We ran GGA-PBEsol on rock salt LiCl (+2% biaxial strain in the (110) plane, other dimensions held) and found that its ε(0) is 13.7. In experiments on unstrained LiCl (Fm-3m), the static permittivity is 11.05 (298 K, at 2 MHz).

We ran DFT-LDA on rock-salt AgBr [Fm-3m] and found that its ε(0) is 12.6. Experimentally, it has a static permittivity of 12.2 (293 K).

We ran GGA-PBEsol on MgZnO2 [Pmn21] and found that its ε(0) is 7.3.

We ran GGA-PBEsol on orthorhombic NaTaO3 [Pnma] (remark: doubtful) and found that its ε(0) is 152.5. Experiment gives NaTaO3 (Pnma) a static permittivity of 113.8 (polycrystal, microwave measurement at 3.52 GHz).

We ran GGA-PBEsol on NaMgAs [P4/nmm] (remark: doubtful) and found that its ε(0) is 17.8.

We ran GGA-PBEsol on HfSiC2 [P63mc] (at 5 GPa) (remark: doubtful) and found that its ε(0) is 18.9.

When 2H-WSe2 [P63/mmc] (at 2 GPa) is calculated with r2SCAN+D3(BJ), the ε(0) is 12.5. Experimentally, WSe2 (P63/mmc) at ambient pressure has a static permittivity of 16 (in the basal plane).

When ScInGaN3 [Imm2] (+2.4% biaxial strain in the (001) plane) is calculated with GGA-PBEsol, the ε(0) is 12.8.

We ran GGA-PBEsol on ordered Mg0.5Cd0.5Te [I-42d] (+1% uniaxial strain along [001]) and found that its ε(0) is 9.5.

When rutile TiO2 is calculated with DFT-LDA (remark: doubtful), the ε(0) is 179.1. In the lab, it shows a static permittivity of 90 (rutile, microwave substrate).

We ran DFT-LDA on Ca4P2O [I4/mmm] (+2.25% biaxial strain in the (110) plane, other dimensions held) and found that its ε(0) is 36.8.

We ran GGA-PBE on zinc-blende ZnSe [F-43m] (+1% biaxial strain in the (111) plane) (remark: doubtful) and found that its ε(0) is 11.1. Experimentally, unstrained ZnSe (F-43m) has a static permittivity of 9.1 (clamped).

When β-Ge3N4 [P63/m] (+3% biaxial strain in the (0001) plane) is calculated with r2SCAN+D3(BJ), the ε(0) is 9.5. As measured, Ge3N4 (amorphous) has a static permittivity of 8 (CVD film).

When Na2Te [Fm-3m] (+1.6% uniaxial strain along [111]) is calculated with PW91, the ε(0) is 7.9.

We ran GGA-PBE on Ba2ZnMoO6 [Fm-3m] (at 4 GPa) (remark: doubtful) and found that its ε(0) is 35.1.

We ran GGA-PBEsol on CaF2 [Fm-3m] and found that its ε(0) is 8.0. In experiments on it, the static permittivity is 6.79 (fluorite, at radio frequency).

When Y2GeSiO7 [Cm] is calculated with GGA-PBEsol, the ε(0) is 10.1.

When Al3P2As [Imm2] is calculated with GGA-PBEsol, the ε(0) is 10.9.

We ran GGA-PBEsol on Mg3PAs [Pmm2] (+1% biaxial strain in the (001) plane) (remark: doubtful) and found that its ε(0) is 13.5.

We ran GGA-PBEsol on ordered Ge0.5Si0.5O2 [Cmmm] (-1% biaxial strain in the (100) plane) and found that its ε(0) is 11.7.

We ran GGA-PBEsol on CaMgTe2 [P3m1] (+3.6% biaxial strain in the (0001) plane) and found that its ε(0) is 8.0.

We ran r²SCAN on LuOCl [P4/nmm] (remark: doubtful: it relaxed to a cell whose proportions differ from the given one's by over 8%) and found that its ε(0) is 17.9.

We ran GGA-PBEsol on AlAsO4 [I-4] (-1% uniaxial strain along [001]) and found that its ε(0) is 4.3.

We ran GGA-PBE on tetragonal perovskite PbTiO3 (-2.25% uniaxial strain along [001]) and found that its ε(0) is 36.4. Experimentally, unstrained PbTiO3 (perovskite, P4mm) has a static permittivity of 200 (approximate value).

When Ga3PAs2 [I-4m2] is calculated with GGA-PBEsol (remark: doubtful), the ε(0) is 15.2.

We ran GGA-PBE on Li2Ca2Mg2O5 [P-3m1] and found that its ε(0) is 13.0.

When ScInN2 [Fd-3m] is calculated with GGA-PBEsol, the ε(0) is 43.7.

We ran GGA-PBEsol on Mg3ZnS3Se [Pmm2] and found that its ε(0) is 7.5.

When low quartz (SiO2) (+1% biaxial strain in the (0001) plane) is calculated with r2SCAN+D3(BJ)-ATM, the ε(0) is 4.5. Experimentally, unstrained SiO2 (quartz, P3121) has a static permittivity of 4.58.

When α-quartz GeO2 [P3_221] (-0.75% uniaxial strain along [1-100]) is calculated with GGA-PBEsol, the ε(0) is 6.4. Experiment gives unstrained GeO2 (P42/mnm) a static permittivity of 14.5 (single crystal, in the basal plane, infrared reflectance).

When B1 CaS is calculated with GGA-PBE, the ε(0) is 12.2. Experimentally, it has a static permittivity of 9.3.

We ran GGA-PBEsol on zircon-type ThGeO4 and found that its ε(0) is 14.3.